Calculated properties

Calculations on Hg2PbP2 (Cmcm, No. 63) with PET-OMAD-S (machine-learned potential) yield a heat of formation of 0.1 eV atom⁻¹.
Calculations on SbNbO4 (Cmmm) with DFT (PBEsol) yield a heat of formation of -2.1 eV atom⁻¹.
Calculations on W2MnNi3Ga2 (Pn-3m, No. 224) with DFT (PBE) yield a heat of formation of 0.0 eV atom⁻¹.
With r²SCAN+D3(BJ), we obtain for Hf2PtSe4Te2 (P3m1, No. 156) a heat of formation of -1.0 eV atom⁻¹.
Calculations on WNbS2Te2 (P-6m2) with DFT-LDA (remark: doubtful: it includes the strain energy of another functional's geometry) yield a heat of formation of -0.6 eV atom⁻¹.
With DFT (PBEsol), we obtain for In2Ga3As5 (R3m, No. 160) a heat of formation of -0.2 eV atom⁻¹.
Calculations on AlBP2 (P3m1) with DFT (PBE) yield a heat of formation of -0.2 eV atom⁻¹.
Calculations on silicon disulfide (SiS2) (C2, No. 5) with PBE+D3 yield a heat of formation of -0.6 eV atom⁻¹. In experiments on SiS2 (Ibam), the formation enthalpy is -250 kJ/mol (298 K, thermochemical tables).
With DFT (PBE), we obtain for Sc2GaAlN4 (C2/m, No. 12) a heat of formation of -1.2 eV atom⁻¹.
Calculations on Cd6S2Se3Te (P3m1, No. 156) with MACE-MPA-0 (machine-learned potential) yield a heat of formation of -0.6 eV atom⁻¹.
With r2SCAN meta-GGA, we obtain for Fe3Au (Pm-3m, No. 221) a heat of formation of 0.1 eV atom⁻¹.
With r2SCAN meta-GGA, we obtain for HfSiO4 (Cmmm) (remark: doubtful: it includes the strain energy of another functional's geometry) a heat of formation of -3.1 eV atom⁻¹. Measurements on HfSiO4 (I41/amd) find a formation enthalpy of -2050 kJ/mol (powder, 298 K, drop solution calorimetry).
Calculations on Ta4NbC5 (R-3m, No. 166) with PW91 (remark: doubtful: it includes the strain energy of another functional's geometry) yield a heat of formation of -0.6 eV atom⁻¹.
With rev-vdW-DF2, we obtain for SnPtSSe3 (Pm, No. 6) a heat of formation of -0.4 eV atom⁻¹.
Calculations on FeCoB2 (Pmc21) with DFT (PBEsol) yield a heat of formation of -0.5 eV atom⁻¹.
With DFT (PBE), we obtain for In3Al3As2Sb4 (Cm, No. 8) a heat of formation of -0.2 eV atom⁻¹.
Calculations on CaCNAs (R3m, No. 160) with DFT (PBEsol) yield a heat of formation of -0.3 eV atom⁻¹.
With PW91, we obtain for HfZrSi2O8 (I-4m2, No. 119) (remark: doubtful: it includes the strain energy of another functional's geometry) a heat of formation of -3.2 eV atom⁻¹.
With PET-OMat-S (machine-learned potential), we obtain for AgSnTeSe (R3m, No. 160) a heat of formation of -0.2 eV atom⁻¹.
Calculations on SnGa4Te7 (P-3m1, No. 164) with PBE+D3 (remark: doubtful: it includes the strain energy of another functional's geometry) yield a heat of formation of -0.2 eV atom⁻¹.
Calculations on HfZr4O10 (R-3m) with r2SCAN meta-GGA yield a heat of formation of -3.7 eV atom⁻¹.
Calculations on PbSiGe2 (P-4m2, No. 115) with rSCAN (remark: doubtful: it includes the strain energy of another functional's geometry) yield a heat of formation of 0.2 eV atom⁻¹.
With rSCAN, we obtain for TiNiCu2Al8 (P422) (remark: doubtful: it includes the strain energy of another functional's geometry) a heat of formation of -0.2 eV atom⁻¹.
Calculations on In2NiSn (Fm-3m, No. 225) with DFT (PBEsol) (remark: doubtful: it includes the strain energy of another functional's geometry) yield a heat of formation of 0.3 eV atom⁻¹.
With DFT (PBEsol), we obtain for fluorite-type PtGa2 (Fm-3m, No. 225) a heat of formation of -0.6 eV atom⁻¹.
With DFT-LDA, we obtain for Zr2CrB2 (P4/mbm, No. 127) (remark: not the ground state; doubtful: it includes the strain energy of another functional's geometry) a heat of formation of -0.5 eV atom⁻¹.
Calculations on Cd2SSe (Cm, No. 8) with DFT (PBEsol) yield a heat of formation of -0.6 eV atom⁻¹.
Calculations on HfNb3O8 (Immm, No. 71) with DFT (PBE) yield a heat of formation of -2.7 eV atom⁻¹.
With PET-MAD-S 1.6 (machine-learned potential), we obtain for Sr2AuP (Cmcm, No. 63) a heat of formation of -1.0 eV atom⁻¹.
Calculations on Sn2PtS5Se (P3m1, No. 156) with DFT-LDA (remark: doubtful: it includes the strain energy of another functional's geometry) yield a heat of formation of -0.5 eV atom⁻¹.
Calculations on Ba3ZrHf2O9 (P-3m1, No. 164) with DFT (PBE) yield a heat of formation of -3.3 eV atom⁻¹.
With LAK, we obtain for Al3B3N5P (Amm2, No. 38) (remark: doubtful: it includes the strain energy of another functional's geometry) a heat of formation of -0.6 eV atom⁻¹.